At the PBE+U level, CdFeNi$_{4}$O$_{8}$ [F$\bar{4}$3m] shows a net magnetic moment μ of 0.0 μB per atom.
According to DFT (PBE), CdZn$_{2}$S$_{2}$Te [Imm2] has a density of 4.824 g/cm3, a mean nearest-neighbour distance of 2.471 Å, a unit cell dimension a of 4.098 Å, a unit-cell edge length b of 4.158 Å, a lattice constant c of 17.57 Å and a ⟨d$_{NN}$⟩ (Cd site, 4-fold coordination) of 2.686 Å.
At the DFT (PBE) level, K$_{2}$TaNbO$_{6}$ [P4/mmm] shows a formation energy per atom of -2.6 eV per atom.
According to SevenNet-l3i5 (machine-learned potential), monoclinic HfO$_{2}$ [P2$_{1}$/c] has a volume per atom of 12 A^3/atom. Experiment gives it a volume of 11.53 Å³/atom (diffraction).
According to MACE-MPA-0 (machine-learned potential), HfZr3O8 [Pmm2] (-2.4% uniaxial strain along [010]) has a strain energy per atom of 3.595 meV per atom and a σ (uniaxial, tension positive) of -4.186 GPa.
According to PET-MAD-S 1.6 (machine-learned potential), CdHgZnTe3 [P3m1] (-3.6% biaxial strain in the (0001) plane) (remark: without LO-TO splitting) has a highest-frequency Γ mode without LO–TO splitting of 186 cm-1.
According to DFT (PBEsol), GeSi$_{2}$N$_{4}$ [Pm] (-3.6% (100) biaxial strain) (remark: doubtful) has a directionally averaged hole effective mass (harmonic mean) of 5.534 m_e.
According to DFT (PBEsol), IrPd$_{2}$NiGe$_{2}$ [P$\bar{4}$m2] (-2.4% [100] uniaxial strain) has a lattice constant c of 6.390 Å, a density of 11.85 g/cm3, a mean nearest-neighbour distance of 2.420 Å, a minimum first-shell coordination distance d$_{min}$ of Ge of 2.413 Å, a longest Ge–neighbour distance in the first coordination sphere of 2.700 Å and an average Poisson strain of 0.993 %.
According to HSE06 hybrid DFT, Ba2TiRuO6 [P4/mmm] (remark: doubtful) has a net magnetic moment μ of 0.0 μB per atom.
At the rev-vdW-DF2 level, HfTaSi2 [P4/mmm] shows a formation energy per atom of -0.3 eV per atom.
According to PBE0@PBE, NaMgAlSe$_{3}$ [C2/c] has a computed band gap E$_{g}$ of 2.8 eV.
At the CHGNet 0.3.0+D3(BJ) (machine-learned potential) level, Bi$_{2}$S$_{3}$ [R$\bar{3}$m] shows a volume per atom of 25 A^3/atom. In experiments on Bi2S3 (Pnma), the volume is 24.91 Å³/atom (diffraction).